Li2HfGeO5 (P4/nmm) by r2SCAN+rVV10 => formation energy -2.66 eV per atom
Li5Zr6PtCu24 (P-4m2, No. 115) by PBEsol => density 7.87 g/cm³, energy above competing phases 26 meV/atom, states at Fermi level 0.59 per eV per atom
Cu10MnPd(PO4)4 (P1, No. 1) by r2SCAN => formation energy -1.30 eV per atom
Pd5Cu2Ga (P4/mmm, No. 123) by r2SCAN => bulk modulus 175 GPa
KLiAgSbS4 (P-421m) by r2SCAN => volume 24.7 Å³ per atom
CuPdVO6 (P21/m, No. 11), Vac_O[0] by r2SCAN => change of the net moment by a vacancy 1.86 μB
AuIn3O6 (P-1) by r2SCAN => density 8.56 g/cm³, energy above competing phases 31 meV/atom, cohesive energy 4.17 eV/atom
Hf3BiSe (P4/nmm, No. 129) by rev-vdW-DF2 => net magnetic moment 0.00 μB per atom
NaMg2GaTe4(210) surface (Pc, No. 7) by r2SCAN+rVV10 => surface energy 0.35 J/m²
Ca4Ni4MnO3(PO4)(P2O7)3 (P1, No. 1) by r2SCAN+U (remark: the magnetic order is undecided) => largest atomic moment 1.75 μB, magnetisation 0.05 T, lead of parallel spins over the best other order -22.7 meV per magnetic atom
HfSn2O6 (Pbcn, No. 60) by r2SCAN+rVV10 => net magnetic moment 0.00 μB per atom
SrIrPb2 (Cmcm, No. 63) by rev-vdW-DF2 => formation energy -0.27 eV per atom
Hf8Ti8C7N8 (R-3m) by PBEsol => density 9.69 g/cm³, energy above competing phases 63 meV/atom, states at Fermi level 0.28 per eV per atom
emplectite BiCuS2 by r2SCAN+D4 => calculated band gap 0.75 eV [measured: band gap = 1.65 eV]
Ag2S (silver sulfide) (P212121, No. 19) by r2SCAN => formation energy -0.11 eV per atom [measured: Ag2S (α, orthorhombic, P21/c): formation enthalpy = -32.6 kJ/mol (298 K)]
Na8Sn4O11 (P1) by r2SCAN => net magnetic moment 0.00 μB per atom
Li5Ni8Cu3Bi8(0001) surface (R-3m, No. 166) by r2SCAN (remark: on (0001), next to Ni) => barrier to splitting adsorbed H2 in r2SCAN 0.46 eV, energy of H2's fragments side by side in r2SCAN -0.15 eV
SmDyAl2O6 (Pmn21), (001) surface by r2SCAN => surface energy 1.85 J/m²
CaAl2Te3S (R3m, No. 160) by r2SCAN => net magnetic moment 0.00 μB per atom
AgCSO3F3 (R-3) by r2SCAN+rVV10 => shear modulus 6 GPa, Young's modulus 16 GPa
YBi2ScO8 (C2, No. 5) by HSE06 => calculated least direct gap 2.33 eV, calculated band gap with spin-orbit coupling 2.28 eV
LiBaMgInSe4 (I-4) by r2SCAN => volume 27.7 Å³ per atom
Ba3Zr2S7 (P21/m, No. 11) by HSE06 => calculated band gap 1.48 eV [measured: Ba3Zr2S7 (P42/mnm): band gap = 1.28 eV (single crystal, 295 K, photoluminescence peak)]
VS2 (vanadium disulfide) (P31m, No. 157) by HSE06 => calculated least direct gap 1.13 eV